1. SnO₂ in Fd3̄m, #227, uniaxial strain ε = -2.4% along [110]: SevenNet-0 (machine-learned potential) volume per atom 15.3 Å^3/atom [observed: unstrained SnO2 (P42/mnm): volume = 11.91 Å³/atom (diffraction)]
2. Li₂ZrF₆ in P3̄1m, #162: r2SCAN volume per atom 10.9 Å^3/atom [observed: volume = 11.09 Å³/atom (diffraction)]
3. SrSnO3 in Imma, +3.6% uniaxial strain along [010]: r2SCAN volume per atom 13.6 Å^3/atom [observed: unstrained SrSnO3 (Pnma): volume = 13.07 Å³/atom (diffraction)]
4. In₅Al₃P₄Sb₄ in R3m, #160: PBEsol volume per atom 27.8 Å^3/atom
5. Ag₂ZnO₄ in Fd3̄m, #227: r2SCAN volume per atom 12.4 Å^3/atom
6. RbCoBiCl₆ in P312, #149, (101̄1)-layered antiferromagnetic order: r2SCAN volume per atom 31.5 Å^3/atom
7. Zn2InSb2 in I4/mmm: PBEsol volume per atom 23.7 Å^3/atom
8. La2Cu2Au3 in C2/m, at 3 GPa: SG4 volume per atom 19.5 Å^3/atom
9. Ca₂NbBiO₆ in R3, #146: PBEsol volume per atom 14.1 Å^3/atom
10. Li₂CuTaS₄ in Pc, #7: r2SCAN volume per atom 20.7 Å^3/atom
11. CaGaF₅ in Immm, #71: PBEsol volume per atom 14.6 Å^3/atom
12. PuSi in Pm-3m: LDA volume per atom 18.9 Å^3/atom [observed: PuSi (Pnma): volume = 21.85 Å³/atom (diffraction)]